DFT results

## Ga2S2Te (space group I41md)
revTPSS results
enthalpy of formation: -0.58 eV per atom

## tetragonal O6 Sr2 Ti1 V1 (space group P4/mmm)
PBEsol results
near-Fermi-level density of states (DOS, window half-width ≈ 0.2 eV): 0.257 states/eV per atom
spin polarisation near the Fermi level: 34.97 %
largest local spin magnetic moment μ_spin: 0.499 μ_B

## rhombohedral Al3 In1 Sb4 (space group R3m)
CHGNet 0.3.0 (machine-learned potential) results
atomic volume: 31.4 Å^3/atom

## cubic F1 Li1 (space group F4̄3m), at a pressure of 6 GPa
PBE+D4 results
atomic volume: 9.5 Å^3/atom
lab value: F1 Li1 (Fm-3m) at ambient pressure: volume = 8.17 Å³/atom (diffraction)

## cubic Hf3 O8 Ti1 (space group P4̄3m)
PBE results
wavenumber of the lowest-lying optical phonon at the Brillouin zone centre (negative if imaginary): 93.13 cm-1
average high-frequency dielectric constant: 5.460
directionally averaged long-wavelength refractive index: 2.337
refractive index difference ne − no: 0.000

## rhombohedral Al1 In1 N1 Sb1 (space group R3m), shear strain of +3% between the [0001] and [11̄00] directions
PBE results
average nearest-neighbor distance ⟨dNN⟩: 2.173 Å
minimum first-shell coordination distance d_min of Al: 1.868 Å
distance from Al to its farthest first-shell neighbor: 1.868 Å

## tetragonal In1 N4 Sc2 Y1 (space group I4̄m2), (001) in-plane biaxial strain of +2.25%, no out-of-plane cell relaxation
PBE results
theoretical min. direct gap: 0.760 eV

## tetragonal Pd4 S1 (space group P4̄2₁c)
r²SCAN results
enthalpy of formation: -0.22 eV per atom
lab value: formation enthalpy = -16.5 kcal/mol, or -0.143 eV/atom (298 K)

## orthorhombic Cu1 Ni1 V1 (space group Imm2), ε_[001] = -3%, uniaxial
LDA results
atomic volume: 10.8 Å^3/atom

## hexagonal Lu1 Si2 (space group P6/mmm), +0.5% isotropic strain within the (0001) plane
MACE-MPA-0 (machine-learned potential) results
remark: without LO-TO splitting
highest Γ-point phonon frequency: 420 cm-1

## S1 Se1 Zr1, freestanding sheet
HSEsol results
theoretical band gap: 1.62 eV

## ReMoO6 (space group P4mm)
PBEsol results
remark: doubtful
enthalpy of formation: -1.83 eV per atom